Calculated properties

crystal  symmetry  case  method  remark  result  expt.
2H-SnS₂  P-3m1  freestanding sheet, 1 layer  r2SCAN+D3(BJ)  -  computed smallest direct gap 2.228 eV  bulk SnS2 (P-3m1): smallest direct gap = 2.88 eV (optical measurement)
orthorhombic Y₂GaSn₂As(010)  Amm2  4.4 Å film  PBE  doubtful  density of states within about 0.2 eV of the Fermi level 0.502 states/eV per atom  -
Heusler NbRu₂Al  -  Nb_Ru (q = 0), 32-atom cell, from the pure elements  WC  doubtful: it includes the strain energy of another functional's geometry  formation energy 2.1 eV  -
ZrW2  I41/amd  neutral Zr vacancy, under -2.4% of biaxial strain in the (001) plane, 24-atom cell, W-rich  PBE  -  formation energy 5.6 eV  -
orthorhombic HfTiO₄(010)  P2₁2₁2  7.6 Å film  PBE+U  -  ionization potential 6.3 eV  -
tetragonal TaO₂(110)  I4₁/amd  5.7 Å film  r2SCAN  -  density of states within about 0.2 eV of the Fermi level 0.360 states/eV per atom  -
hexagonal H₄PF  P6₃mc  V_F (q = 0), 36-atom cell, from the pure elements  PBEsol  -  formation energy 5.5 eV  -
monoclinic Pb₅S₄Se(100)  C2/m  18.5 Å film  HSE06@PBE  doubtful: the step to a band edge, which was taken from another method's bands, may not hold here  electron affinity 3.7 eV  -
orthorhombic ScGe(001)  Cmcm  16.8 Å film  LDA  doubtful: it includes the strain energy of another functional's geometry  surface energy 1.6 J/m²  -
Mo₃Se₂S₄  -  freestanding sheet  PBEsol  doubtful: it includes the strain energy of another functional's geometry  energy of mixing from MoSe2 and MoS2 as such sheets -3.414 meV/atom  -
antiperovskite La₃InN  -  V_In (q = 0), 40-atom cell, from the pure elements  PBEsol  -  formation energy 3.3 eV  -
MoNi  P4/mmm  (101) surface, 12.8 Å film  PBE  doubtful: it includes the strain energy of another functional's geometry  surface energy 2.2 J/m²  -
monoclinic HfTiGeSi₃(100)  C2  8.6 Å film  r2SCAN+D3(BJ)-ATM  -  work function 4.1 eV  -
rhombohedral In₂SeS  R3m  -  LDA  doubtful: the gap is so narrow that the bands may be inverted  mean electron effective mass 0.06 electron masses  -
monoclinic La₃Al₁₁  C2/m  -  r2SCAN  -  density of states within about 0.4 eV of the Fermi level 0.325 states/eV per atom  -
hexagonal TiNb₄AlC₂  P-6m2  -  PET-OMAD-S (machine-learned potential)  -  elastic constant C44 62.29 GPa; Poisson's ratio (Hill average) 0.287; longitudinal speed of sound in a polycrystal 6.244 km/s; transverse speed of sound in a polycrystal 3.413 km/s; elastic Debye temperature 464.6 K  -